DFT results

crystal of SnSe grown at anion share 1 and a temperature of 570 °C, with sodium doping of 10^18.9 per cm³
functional: r2SCAN
log₁₀ of the valence-band hole concentration in cm⁻³: 20.17
decimal logarithm of the compensation charge density in cm⁻³: 14.47
thermodynamic supersaturation: -0.369 eV

AgBaFSe in Cmme
functional: HSE06
calculated minimum direct energy gap: 3.01 eV

F–Si–O–Si(NH)–NH₂ surface dimer (ε = −1%)
functional: r2SCAN ΔSCF with a full core hole
shift of the nitrogen 1s core level: 0.21 eV
Si 2p chemical shift for the left atom: 2.02 eV

MgS in P6₃/mmc
functional: r²SCAN
calculated minimum direct energy gap: 3.65 eV

Ni₂P in Fm-3m
functional: PBE
magnetization M: 0.00 μ_B/atom

Pb2LaO3I in Pmma
functional: r2SCAN+rVV10
formation energy: -2.06 eV atom⁻¹

Ag₃Cl₆Rh in P2₁/c
functional: r²SCAN
cell volume per atom: 21.3 Å3/atom

Si(001) + 2 As + 4 H (structure 41013d)
functional: PBEsol
energy change from the start: -0.92 eV

chalcopyrite CuInSe₂ in I-42d
functional: r2SCAN+rVV10
cell volume per atom: 24.2 Å3/atom
expt.: volume 24.26 Å³/atom (diffraction)

InMgNi₂Y₄ in Amm2
functional: r²SCAN
crystal density: 5.29 g/cm³
decomposition energy ΔEd (compound minus competing phases): 37 meV atom⁻¹
cohesive energy of the solid: 4.10 eV atom⁻¹
total density of states (TDOS) at EF: 0.59 per eV per atom

AlAsO₄ in I4₁md
functional: r2SCAN+rVV10
magnetization M: 0.00 μ_B/atom

Ca₅Pd₂ in C2/c
functional: r²SCAN
formation energy: -0.48 eV atom⁻¹